First-principles data

With vdW-DF-cx, we obtain for chalcopyrite-type zinc germanium phosphide a polycrystalline shear modulus G of 50.0 GPa, an aggregate Young's modulus of 125 GPa, a Poisson coefficient ν in the isotropic approximation of 0.245, an elastic tensor component C11 of 127 GPa, an elastic tensor component C12 of 57.7 GPa and an elastic tensor component C13 of 59.1 GPa.
With HSE06, we obtain for pyrite-type manganese ditelluride a mean atomic volume of 28.4 Å³ per atom. In the lab, MnTe2 (Pa-3) shows a volume of 27.89 Å³/atom (diffraction).
Calculations on CaZn2P2 in P-3m1 with HSEsol yield a ΔHf of -0.81 eV/atom.
Calculations on ytterbium hexaboride in Pm-3m with HSEsol yield a cell parameter a of 4.112 angstrom. Experiment gives YbB6 (Pm-3m) a = 4.147 Å (single crystal, nominal composition, not analysed).
Calculations on Bi6Cu3S10I in Pnma (at the r2SCAN geometry) with r2SCANh yield a calculated smallest direct gap of 1.32 eV.
Calculations on B2 YRh in Pm-3m with HSE06+D3 yield a ΔHf of -1.07 eV/atom. Experiment gives it a formation enthalpy of -152 kJ/mol (298 K, high temperature calorimetry).
With PBEsol, we obtain for GdPd3 in Pm-3m a spin contribution to the Gd magnetic moment of 6.93 μB.
With PBE, we obtain for titanium(IV) chloride in P21/c (remark: it relaxed far from the starting structure) a ΔHf of -1.66 eV/atom.
Calculations on Ca2AlTaO6 in P21/c with r2SCAN+D4 yield a cell parameter a of 5.350 angstrom, a cell length b of 5.413 angstrom, a lattice parameter c of 9.280 angstrom and a β angle of 125.07 deg.
Calculations on vysotskite (palladium sulfide) with optB86b-vdW yield a mean atomic volume of 17.4 Å³ per atom. Measurements on it find a volume of 17.07 Å³/atom (diffraction).
Calculations on Sr2SnS3F2 in Pnma with B3LYP yield a calculated band gap of 3.45 eV. Experimentally, Sr2SnS3F2 (orthorhombic) has a band gap of 3.06 eV.
Calculations on Gd(NO3)(OH)2 in P21 with r2SCAN yield a ΔHf of -1.60 eV/atom.